First-principles data

[r2SCAN] c-Si: electronic permittivity = 11.7; vs experimental value: electronic permittivity 12 (diamond)
[PBE0] cubic Dy3Ga5O12 [Ia-3d, No. 230]: electronic permittivity = 3.66
[r2SCAN] tetragonal scheelite BiVO4, on the r2SCAN+rVV10 structure: electronic permittivity = 6.51
[HSE06] orthorhombic TbMnO3, on the r2SCAN+rVV10 structure (remark: on the structure from r²SCAN+rVV10): electronic permittivity = 4.95; vs experimental value: electronic permittivity 5.7 (single crystal, along b, ellipsometry at 23-42 K)
[PBE+D3] rocksalt AgBr [Fm-3m, No. 225]: electronic permittivity = 6.15; vs experimental value: electronic permittivity 4.62 (NaCl type)
[HSE06] γ-AgI, on the r2SCAN+rVV10 structure (remark: on the structure from r²SCAN+rVV10): electronic permittivity = 4.41; vs experimental value: electronic permittivity 4.9 (zincblende)
[r2SCAN0] β-Ga2O3 [C2/m]: electronic permittivity = 3.41; vs experimental value: electronic permittivity 3.57 (β)
[revPBE+D3] ordered chalcopyrite ZnSnP2: electronic permittivity = 11.6; vs experimental value: electronic permittivity 8.08 (chalcopyrite, 300 K)
[RPBE] BaSm2Ti4O12 [Pm]: electronic permittivity = 5.61
[RPBE] zincblende CuBr: electronic permittivity = 5.76; vs experimental value: electronic permittivity 4.5 (zincblende)
[PBE] orthorhombic perovskite BaZrS3: electronic permittivity = 9.49
[BLYP] orthorhombic PrScO3: electronic permittivity = 4.82
[RPBE] rhombohedral BiSbTeSe2 [R3m, No. 160] (remark: it relaxed far from the starting structure): electronic permittivity = 13.7; vs experimental value: BiSbTeSe2 (alloy, R-3m): electronic permittivity 35 (in the basal plane, infrared reflectance and interference fringes)
[r2SCAN] antifluorite Mg2Ge [Fm-3m], on the r2SCAN+rVV10 structure: electronic permittivity = 12.9; vs experimental value: electronic permittivity 13.9
[PBEsol] HoFeO3 [Pnma]: electronic permittivity = 15.7
[HSE06+D3] columbite CoNb2O6 (remark: D3 may have made this false): electronic permittivity = 4.93